First-principles data

GaIn3SbAs3 (space group Amm2, #38) by HSE06 → calculated band-gap energy 0.38 eV
CdGePBi (space group I212121) by AM05 → calculated band-gap energy 0.00 eV
WCo2Al3 (space group P4/mmm) by PBEsol → calculated band-gap energy 0.00 eV
VYO4 (space group P4/nbm, #125) by HSE12 → calculated band-gap energy 4.26 eV [experiment: VYO4 (zircon, I41/amd): band gap 3.8 eV (single crystal, optical absorption and reflectance)]
Al2GaLa2Ge (space group P-6m2, #187), (0001)-plane biaxial strain: +1%, cell clamped out of plane by mBEEF → calculated band-gap energy 0.00 eV
CdScSe2 (space group R-3m) by HISS → calculated band-gap energy 0.00 eV
CaCdSe2 (space group R-3m), on the lattice of CaMgSe2 by r2SCAN → calculated band-gap energy 2.40 eV
half-Heusler NiZrGe, (001)-plane biaxial strain: +3%, cell clamped out of plane by HSE06 → calculated band-gap energy 0.61 eV